DFT results

Q: What does Stillinger-Weber (force field) give for ZnHgS2 (space group P3m1)?
A: The volume is 22 Å³/atom.

Q: What does HISS give for SnPbSi2CGe3 (space group Cm)?
A: The volume is 21 Å³/atom.

Task: estimate the PET-OMAD-S (machine-learned potential) result for famatinite Cu3SbS4.
Answer: volume 19 Å³/atom
Experimentally, it has a volume of 19.55 Å³/atom (diffraction).

Task: estimate the LDA result for γ''-NbNi3 (space group I4/mmm) (under uniaxial strain of -0.5% in the [110] direction).
Answer: volume 12 Å³/atom
As measured, unstrained NbNi3 (I4/mmm) has a volume of 12.14 Å³/atom (diffraction).

Task: estimate the SCAN+rVV10 result for CaBi2ZrO6 (space group R-3).
Answer: volume 15 Å³/atom

Task: estimate the r²SCAN result for Sc2NiSb (space group Amm2).
Answer: volume 20 Å³/atom

Q: What does PET-MAD-S 1.6 (machine-learned potential) give for InGa2N3 (space group Imm2) ((100) plane strained biaxially by +1%)?
A: The volume is 13 Å³/atom.

Task: estimate the HSE06 result for Ca2Sn3O8 (space group C2/m).
Answer: volume 14 Å³/atom

Task: estimate the PBEsol result for Ga4CO4 (space group I-4).
Answer: volume 13 Å³/atom

Q: What does optPBE-vdW give for SnGeSe2 (space group Cm)?
A: The volume is 32 Å³/atom.

Q: What does PET-OMat-S (machine-learned potential) give for TaAlSi (space group P3212)?
A: The volume is 16 Å³/atom.

Q: What does AM05 give for RhPt2Ga2 (space group P-3m1)?
A: The volume is 15 Å³/atom.